Calculated properties

Be3Zn3S5Se [P3m1] (+1% biaxial strain in the (0001) plane) was studied in r²SCAN, where its V/N equals 17.7 Å³ per atom. C2BiO3 [C2/m] ((100)-plane biaxial strain: -1.6%) was studied in MACE-MPA-0+D3(BJ) (machine-learned potential), where its V/N equals 14.3 Å³ per atom. ordered Mo0.125W0.875 [P4/mmm] was studied in GFN1-xTB (tight binding), where its V/N equals 17.2 Å³ per atom. Na2TiTeO6 [R-3] was studied in r²SCAN, where its V/N equals 11.0 Å³ per atom. CsRb2BiF6 [R3] ((0001)-plane biaxial strain: +0.5%) was studied in r²SCAN, where its V/N equals 23.4 Å³ per atom. Sc2Pd3Sn2 [R3m] was studied in r2SCAN+D3(BJ), where its V/N equals 18.8 Å³ per atom. TiWCu [P4/nmm] ((110)-plane biaxial strain: +3.6%) was studied in GGA-PBEsol, where its V/N equals 14.9 Å³ per atom. Sr2SnO4 [Cmce] (at 5 GPa) was studied in r²SCAN, where its V/N equals 14.3 Å³ per atom. Within GGA-PBEsol, Al4CS2O2 [Cmc21] is found to have a V/N of 16.3 Å³ per atom. Within GGA-PBEsol, AgAlS2 (silver aluminium sulfide) [P63/mmc] is found to have a V/N of 19.3 Å³ per atom. When AgAlS2 (P3m1) is measured, the volume is 18.14 Å³/atom (diffraction). Within SevenNet-l3i5 (machine-learned potential), Mg5ZnSe [P4/mmm] is found to have a V/N of 21.4 Å³ per atom. Zr3RhIn3Ge2 [P-62m] was studied in PET-MAD-S 1.6 (machine-learned potential), where its V/N equals 19.5 Å³ per atom. Within GGA-PBEsol, PbMoSe4 [I41/a] is found to have a V/N of 27.5 Å³ per atom. Be5Pt [F-43m] ((001)-plane biaxial strain: -3.6%) was studied in MS0, where its V/N equals 8.2 Å³ per atom. V5Ru [Cmmm] (+1.5% biaxial strain in the (100) plane) was studied in HISS+SOC, where its V/N equals 12.9 Å³ per atom. Ga (gallium) [R-3m] (pressure: 1 GPa) was studied in MS-PBEl, where its V/N equals 21.7 Å³ per atom. As measured, Ga (Cmcm) at ambient pressure has a volume of 18.68 Å³/atom (257 K, diffraction). Within GGA-PBEsol, InAl3N4 [P3m1] is found to have a V/N of 11.6 Å³ per atom. Mg2PbHg3Se3Te3 [Cm] was studied in GGA-PBEsol, where its V/N equals 31.7 Å³ per atom. Within GGA-PBEsol, CaF2 (calcium fluoride) [Fm-3m] is found to have a V/N of 13.3 Å³ per atom. As measured, it has a volume of 13.50 Å³/atom (100 K, diffraction). Within GGA-PBEsol, SrO2 [C2/c] (-1.5% biaxial strain in the (001) plane) is found to have a V/N of 14.6 Å³ per atom. When unstrained SrO2 (I4/mmm) is measured, the volume is 13.76 Å³/atom (diffraction). NbLiCu4 [F-43m] was studied in optB86b-vdW, where its V/N equals 13.3 Å³ per atom. Within MACE-MPA-0 (machine-learned potential), Hf3Rh6Zn2Ga [Immm] is found to have a V/N of 15.4 Å³ per atom. Au2SnS3 [Cc] was studied in vdW-DF3-opt1, where its V/N equals 22.8 Å³ per atom. Within SevenNet-0 (machine-learned potential), Zr4RuRh [P4/mmm] is found to have a V/N of 19.6 Å³ per atom. Within PET-OMat-S (machine-learned potential), BeCd3S4 [I-42m] is found to have a V/N of 22.6 Å³ per atom. Within EAM (force field), FeNi3Al4 [P4/mmm] ((100)-plane biaxial strain: +1.2%) is found to have a V/N of 13.4 Å³ per atom. In5As3SO2 [Pmm2] (uniaxial strain ε = +1.6% along [100]) was studied in GGA-PBEsol, where its V/N equals 26.2 Å³ per atom. Cd4SnTe5 [Immm] was studied in PET-OMAD-S (machine-learned potential), where its V/N equals 27.6 Å³ per atom. Within PET-OMAD-S (machine-learned potential), Ba2ZrSnO6 [I4/m] is found to have a V/N of 14.3 Å³ per atom. Within LAK, ZnZr [P-3m1] is found to have a V/N of 21.1 Å³ per atom. When ZnZr (Pm-3m) is measured, the volume is 18.56 Å³/atom (diffraction). Within GFN1-xTB (tight binding), ordered Si0.5Ge0.25Sn0.25 [R3m] is found to have a V/N of 24.6 Å³ per atom. Within r²SCAN, ordered Sc2Se2Te0.5S0.5 [C2/m] is found to have a V/N of 25.1 Å³ per atom.